Computed values

Experiment gives unstrained InP (F-43m) a volume of 25.41 Å³/atom (diffraction). Within GFN1-xTB (tight binding), zinc-blende InP (space group F-43m) (+0.8% uniaxial strain along [110]) is found to have a volume of 26.7 Å³ per atom.
TaWCN (space group P-6m2) was studied in r²SCAN (remark: doubtful), where its resistivity at 300 K equals 32.1 μΩ cm.
ordered Sn$_{0.5}$Ge$_{0.25}$Si$_{0.25}$ (space group P3m1) (under biaxial strain of -0.75% in the (11-20) plane) was studied in PET-OMAD-S (machine-learned potential), where its volume equals 27.3 Å³ per atom.
Sc$_4$TiO$_4$ (space group I4/m) was studied in MS2, where its density of states within about 0.2 eV of the Fermi level equals 0.604 states/eV per atom.